DFT results

PW91 gives InN a calculated band gap of 0.00 eV. Experiment gives it a band gap of 0.7 eV (300 K, direct).
PBE+D3(BJ) predicts that As substituting for S (next to 3 Zr) in ZrVS4 (P-6m2) (under +1% of biaxial strain in the (0001) plane, 1 in 16) has a substitutional energy of 2.48 eV.
DFT-PBE gives FeB-type TiSi (remark: doubtful: it includes the strain energy of another functional's geometry) a formation enthalpy of -0.75 eV atom⁻¹. When it is measured, the formation enthalpy is -39.2 kcal/mol (orthorhombic).
DFT (LDA) predicts that a 2D sheet of Sn3Ge5S4Se4 (Pm) (1 layer) (remark: doubtful) has an E_vac − E_CBM of 4.23 eV.
DFT (r2SCAN) gives Sr substituting for Sc in ScCu2N2Cl (P-6m2) (1 in 4) a substitutional energy of 3.68 eV.
DFT-PBE gives Ge3Sn2SiN8 (Pm) a theoretical density of 5.154 g/cm^3, a ⟨dNN⟩ of 1.848 angstrom, an a-axis lattice constant of 8.253 angstrom, a unit-cell parameter b of 3.183 angstrom, a c-axis lattice parameter of 8.334 angstrom and a lattice angle β of the conventional cell of 118.8 °.
DFT (LDA) predicts that a sheet of MoReS4 (C2/m) (1 layer) has a mean density of states in a window of roughly ±0.2 eV centred on EF of 0.504 states/eV per atom.
DFT (r2SCAN) predicts that Sc9B3InSn2 (P-3m1) has a theoretical density of 4.310 g/cm^3, a ⟨dNN⟩ of 2.523 angstrom, an a-axis lattice constant of 6.593 angstrom, a c-axis lattice parameter of 8.077 angstrom, a mean bond length at the In site for 12-fold coordination of 3.292 angstrom and a mean bond length at the Sn site for 12-fold coordination of 3.299 angstrom.
DFT-PBEsol predicts that the (110) face of NbC (F-43m) (5.1 Å film) has a surface energy γ of 2.17 J m⁻². Experiment gives NbC (Fm-3m) a mean surface energy of 2.35 J/m².
DFT (r2SCAN) predicts that ThRhSi3 (I4mm) has an a-axis lattice constant of 4.261 angstrom, a c-axis lattice parameter of 9.665 angstrom, a theoretical density of 7.931 g/cm^3, a ⟨dNN⟩ of 2.522 angstrom and a shortest interatomic distance of 2.370 angstrom.
DFT (LDA) gives the point defect V_Te[0] in SnTe2 (I41/amd) (24-atom cell) a mean density of states in a window of roughly ±0.4 eV centred on EF of 0.518 states/eV per atom.
DFT-PBE gives zinc-blende InAs (F-43m) an atomic volume of 30.0 Å^3/atom. Measurements on it find a volume of 27.79 Å³/atom (diffraction).